First-principles data

| crystal | symmetry | system | theory | result | observed |
|---|---|---|---|---|---|
| tetragonal barium tungstate | - | germanium incorporated on the tungsten sublattice, 1 in 4 | r2SCAN0 | computed width of the largest electronic gap close to EF 3.476 eV; computed energy of the lowest unoccupied state relative to the highest occupied state 3.155 eV; total magnetization of the cell 2 μ_B; highest spin moment of any atom 0.701 μ_B | - |
| PdSnSe3 | C2/m | - | rVV10 | computed width of the largest electronic gap close to EF 0.406 eV; computed energy of the lowest unoccupied state relative to the highest occupied state 0.406 eV | - |
| Zn₂Hg₂MgSe₅ | #119 | copper incorporated on the zinc sublattice, 1 in 10 | DD-r2SCANH | computed width of the largest electronic gap close to EF 0.765 eV; total magnetization of the cell 1 μ_B; highest spin moment of any atom 0.272 μ_B | - |
| rhombohedral LAO | #167 | - | revPBE0 | computed width of the largest electronic gap close to EF 6.099 eV; computed energy of the lowest unoccupied state relative to the highest occupied state 6.099 eV | band gap 5.6 eV (single crystal, optical measurement) |